{"compound": "Zr4PtAl", "space_group": "I422", "method": "r2SCAN", "ρ_calc [g/cm³]": 7.93, "signed distance to the hull of all other phases (positive above) [meV per atom]": 28, "E_coh [eV/atom]": 5.93, "density of states at the Fermi level [per eV per atom]": 0.91}
{"compound": "Rb2TiO3", "space_group": "Cmcm", "system": "no spin", "method": "r²SCAN+rVV10", "mean atomic volume [Å^3/atom]": 17.1}
{"compound": "rocksaline MgMoN₂", "method": "derived from HSE06, and from the study of doping limits (r²SCAN, against HSE06's band edges)", "energy difference between the n-type and p-type doping limits [eV]": 3.36}
{"compound": "RbErHgTe₃", "space_group": "Cmcm, No. 63", "method": "HSE06+D3", "remark": "4f levels left out", "calculated VBM–CBM gap [eV]": 1.60}
{"compound": "Hf₃Sb", "space_group": "I4̄, No. 82", "method": "r2SCAN", "compression modulus [GPa]": 122}
{"compound": "hexagonal Ge2Sb2Te5", "space_group": "P-3m1", "method": "r²SCAN+D4", "exfoliation energy [meV/Å^2]": 15.2, "exfoliation energy E_exf (dispersion term omitted) [meV/Å^2]": 4.33}
{"compound": "Na₆ZnZr₃Si₂O₈(PO₄)₄", "space_group": "P1, No. 1", "method": "r²SCAN+rVV10", "compression modulus [GPa]": 79}
{"compound": "Zr₅Ge₂Sb₂ (100)", "space_group": "Cmce, No. 64", "method": "r2SCAN", "workfunction [eV]": 4.53}
{"compound": "MgTe", "space_group": "F-43m", "method": "a search for surface states (r²SCAN)", "calculated band gap narrowing due to unoccupied surface states [eV]": 0.01, "calculated extent of occupied surface states into the band gap [eV]": 0.00, "calculated part of the energy gap Eg taken up by surface states [eV]": 0.01}
{"compound": "Fe₁₁Co₅ (110)", "space_group": "P4/mmm, No. 123", "method": "RPBE", "O adsorption energy (RPBE) [eV]": -0.655}
{"compound": "Nb₁₀C₇", "space_group": "C2/m, No. 12", "system": "Cᵢ center", "method": "r2SCAN", "binding energy Eb of one inserted C atom [eV]": 1.53, "ΔV_rel(C_i) [Å3]": 1.6, "change in total magnetic moment of the cell on adding one C atom [Bohr magnetons]": 0.00}
{"compound": "EuPd₂Al₃", "space_group": "P6/mmm, No. 191", "method": "r2SCAN", "mean atomic volume [Å^3/atom]": 18.3, "experimental value": "volume 18.41 Å³/atom (diffraction)"}
{"compound": "CuAg", "space_group": "P4/nmm", "method": "r2SCAN", "mean atomic volume [Å^3/atom]": 14.4}
{"compound": "Gd₂GaSn (111)", "space_group": "Amm2, No. 38", "method": "r2SCAN", "E_surf [J m⁻²]": 0.99}
{"compound": "gurimite (Ba₃V₂O₈)", "method": "r²SCAN, without spin-orbit coupling, over all directions", "conduction-band effective mass [m₀]": 2.63}
{"compound": "Y₂CuGe₃", "space_group": "Fmmm, No. 69", "method": "PBEsol", "compression modulus [GPa]": 94}
{"compound": "InHf3N2", "space_group": "P63/mmc", "system": "neutral N vacancy", "method": "r2SCAN", "ΔM_tot per vacancy [Bohr magnetons]": 0.00}
{"compound": "Ba₆PtTi₅O₁₈ (011̄1)", "space_group": "P3m1, No. 156", "method": "r²SCAN+rVV10", "remark": "may be polar", "E_surf [J m⁻²]": 1.42}
{"compound": "CaCu₄Al₈ (100)", "space_group": "I4/mmm, No. 139", "method": "r2SCAN", "remark": "on the Al side of (100), next to Al and Cu", "r2SCAN activation energy for H₂ dissociation from the gas phase [eV]": 0.502, "r2SCAN dissociative adsorption energy of H₂ (adjacent fragments) [eV]": -0.37, "r2SCAN transition-state energy for H₂ dissociation [eV]": 0.50}
{"compound": "Mn2Co3Si", "space_group": "P-3m1", "method": "r2SCAN", "compression modulus [GPa]": 227}
{"compound": "Sn₇MoO₁₆", "space_group": "C2, No. 5", "method": "PBEsol", "shear modulus G [GPa]": 79, "Young's modulus [GPa]": 206}
{"compound": "S₈O (401)", "space_group": "Pca2₁, No. 29", "method": "r²SCAN+rVV10", "E_surf [J m⁻²]": 0.17}
{"compound": "ilmenite MgSnO₃", "system": "V_O⁰ center, O-rich regime", "method": "r2SCAN", "ΔEf [eV]": 4.63}
{"compound": "Ag₂CdSiTe₂Se₂", "space_group": "C2, No. 5", "method": "r²SCAN with spin-orbit coupling", "overall proportion of VBM spin polarization along one axis from r2SCAN [%]": 94, "r2SCAN spin splitting at the conduction band minimum [meV]": 5, "coefficient of the k-linear term in the conduction-band-edge spin splitting calculated with r2SCAN [eV Å]": 0.36, "proportion of Rashba-type spin texture at the CB edge calculated with r²SCAN [%]": 99, "single-axis share of the spin texture at the conduction band minimum in r²SCAN [%]": 59, "overall proportion of CBM spin polarization along one axis from r2SCAN [%]": 59}